Computed values

- CaIrAu (Imma): DFT-r2SCAN volume 19.3 A^3/atom
- Y2Zr2Se3S3 (Pm): DFT-r2SCAN volume 25.7 A^3/atom
- UAuCu4 (F-43m), +2.4% uniaxial strain along [001]: DFT-PBEsol (remark: not the ground state) volume 14.5 A^3/atom
- C2H5F6N2Bi (P21/c): rVV10 volume 11.5 A^3/atom
- Ag2Au6GeSb (C2): DFT-HSE06 volume 18.3 A^3/atom
- C22H14 (P-1), P = 0.5 GPa: HSE06+D3 volume 9.0 A^3/atom [experiment: C22H14 (P-1) at ambient pressure: volume = 9.19 Å³/atom (90 K, diffraction)]
- Zr2NbSb (P4/mmm): DFT-PBEsol volume 20.4 A^3/atom
- Ru3Ni2Cu (P4mm), -1.5% biaxial strain in the (001) plane: DFT-PBEsol volume 12.1 A^3/atom
- AgCa2GaTe4 (I-42m): SevenNet-0 (machine-learned potential) volume 38.1 A^3/atom
- YAl3B2N6 (P3m1), at 10 GPa: SCAN volume 9.5 A^3/atom
- Cr2MoSe4Te2 (P3m1), at 3 GPa: rVV10 (remark: not the ground state; doubtful) volume 21.1 A^3/atom
- PuS (Pm-3m): SevenNet-0 (machine-learned potential) volume 21.3 A^3/atom [experiment: PuS (Fm-3m): volume = 21.14 Å³/atom (diffraction)]
- C7H8O2Te (P-1), at 4 GPa: rVV10 volume 8.9 A^3/atom
- In6GaN7 (R3): GFN1-xTB (tight binding) volume 16.6 A^3/atom
- CaZn2O3 (Immm): DFT-PBEsol volume 11.5 A^3/atom
- VPtSe2Te2 (Cm), spin-parallel state: DFT (LDA) (remark: doubtful) volume 21.4 A^3/atom